Simulation summary

monoclinic CoZn2Se2O9 (No. 11) by PBE+U => maximum atom-resolved spin moment 2.710 Bohr magnetons
murdochite-type Mg6MnO8, +1% uniaxial strain along [001], other dimensions held by PBE0-1/3 => maximum atom-resolved spin moment 3.048 Bohr magnetons
rhombohedral CdCr2VO6 (No. 146), R3 order with 12% unlike pairs by r2SCAN+rVV10 => maximum atom-resolved spin moment 2.584 Bohr magnetons
rhombohedral PbFeC2O6 (No. 166) by r²SCAN => maximum atom-resolved spin moment 3.663 Bohr magnetons
triclinic C12H11Cl3CoN6 (No. 2), at 2 GPa by OFR2 => maximum atom-resolved spin moment 2.459 Bohr magnetons
monoclinic Fe7Pb7F34 (No. 12) by HSE06 (remark: not the ground state) => maximum atom-resolved spin moment 4.242 Bohr magnetons
monoclinic RhCuF6 (No. 8) by HSE06 => maximum atom-resolved spin moment 1.183 Bohr magnetons
rhombohedral CdIrF6 (No. 148) by r2SCAN+D3(BJ) => maximum atom-resolved spin moment 0.602 Bohr magnetons
trigonal Na2MoF6 (No. 162), +0.75% biaxial strain in the (10-10) plane by r²SCAN => maximum atom-resolved spin moment 1.720 Bohr magnetons, strain energy -19.91 meV atom⁻¹, ⟨σ∥⟩ (tension positive) 0.229 GPa
trigonal InZnVF6 (No. 149), spins ferromagnetic by SCAN => maximum atom-resolved spin moment 1.896 Bohr magnetons
monoclinic Na2AlFeO4 (No. 10) by PBEsol => maximum atom-resolved spin moment 3.859 Bohr magnetons
Sr2MnWO6 (P21/c), +1.6% biaxial strain in the (100) plane by r2SCAN+rVV10 (remark: not the ground state) => maximum atom-resolved spin moment 4.322 Bohr magnetons, strain energy 4.942 meV atom⁻¹, ⟨σ∥⟩ (tension positive) 3.846 GPa [expt.: unstrained Sr2MnWO6 (P21/c): ordered moment 4.54 μB (for Mn, 2.4 K, neutron powder diffraction)]
rhombohedral Ni2CoGaO6 (No. 146), +3% biaxial strain in the (0001) plane by MS1 => maximum atom-resolved spin moment 1.493 Bohr magnetons
In2PbFeCl6 (R-3), -2.4% uniaxial strain along [11-20] by r²SCAN => maximum atom-resolved spin moment 3.451 Bohr magnetons
trirutile-type NiTa2O6 by rMGGAC => maximum atom-resolved spin moment 1.731 Bohr magnetons [expt.: ordered moment 1.93 μB (for Ni, at 2 K, by neutron diffraction, on a powder)]
monoclinic NiWO4, spins parallel by HSE06 => maximum atom-resolved spin moment 1.698 Bohr magnetons [expt.: NiWO4 (P2/c): ordered moment 2.25 μB (for Ni, by neutron diffraction, on a single crystal)]